DFT results

ordered K0.5Na0.5PaO3 (#146) by r²SCAN => formation enthalpy -3.32 eV atom⁻¹
ZnMg23Y6 (#225) by r²SCAN => formation enthalpy -0.10 eV atom⁻¹
PtRhY (#74) by r²SCAN => formation enthalpy -0.99 eV atom⁻¹
Sc9S2 (Cmc21) by r²SCAN => formation enthalpy -0.66 eV atom⁻¹
CrAc2TeO8 (#2) by r²SCAN => formation enthalpy -2.50 eV atom⁻¹
La2ZnPtO6 (P21/c) by r²SCAN => formation enthalpy -2.46 eV atom⁻¹
Zn4ZrLa3 (#123) by r²SCAN => formation enthalpy -0.28 eV atom⁻¹
Eu2GeI6 (P-31m) by r²SCAN+rVV10 => formation enthalpy -1.32 eV atom⁻¹
ZrHf2B6 (#191) by r²SCAN => formation enthalpy -1.07 eV atom⁻¹
InPdAu2 (#216) by r²SCAN => formation enthalpy -0.28 eV atom⁻¹
PdSc3C4 (#71) by r²SCAN => formation enthalpy -0.50 eV atom⁻¹
SnAgGe2Se4 (#42) by r²SCAN => formation enthalpy -0.22 eV atom⁻¹
GaZn6Cu (#123) by r²SCAN => formation enthalpy 0.03 eV atom⁻¹
Mo4SrO12 (#229) by r²SCAN+U => formation enthalpy -2.11 eV atom⁻¹
NiPt (I4/mmm) by r²SCAN => formation enthalpy -0.08 eV atom⁻¹ [observed: NiPt (P4/mmm): formation enthalpy = -19 kJ/mol (298 K, calorimetry)]
Al5Mg2Y (#139) by r²SCAN => formation enthalpy -0.17 eV atom⁻¹